Calculated properties

At the HSE06 level, InAlAsSb (P3m1) shows a computed energy band gap of 0.62 eV.

According to r²SCAN, Sc2Mn2Ni3Ru (Fmmm) has a computed energy band gap of 0.00 eV.

At the HSE06 level, cobalt metaphosphate (CoP2O6) (P-31m) (on the lattice of CoAs2O6) shows a computed energy band gap of 5.00 eV.

At the HSE06 level, Ti3MoSi2 (P-3m1) (on the lattice of Ti3MoAl2) shows a computed energy band gap of 0.00 eV.

According to PBEsol+SOC, Sc2FeCuCo4C2 (I4/mmm) has a computed energy band gap of 0.00 eV.

At the HSE06 level, Cu2InGaTe4 (I-4) (+2.25% biaxial strain in the (110) plane, other dimensions held) shows a computed energy band gap of 0.97 eV. In experiments on Cu2InGaTe4 (alloy, I-42d), the band gap is 1.27 eV (film, optical absorption).

According to N12-SX, cadmium tin nitride (CdSnN2) (R-3m) has a computed energy band gap of 0.83 eV.

According to LDA (VWN), SiTe2 (Fd-3m) has a computed energy band gap of 0.00 eV.

According to PBEsol, inverse perovskite Sc3AlC has a computed energy band gap of 0.00 eV.

According to HISS, NaLi2Zr3Rh3Sn3 (Imm2) has a computed energy band gap of 1.75 eV.

According to HSE12s+SOC, ordered Hg0.375Cd0.625S (R3m) has a computed energy band gap of 1.34 eV.

According to HSE06, LiAg2Sc3O6 (C2/m) has a computed energy band gap of 4.00 eV.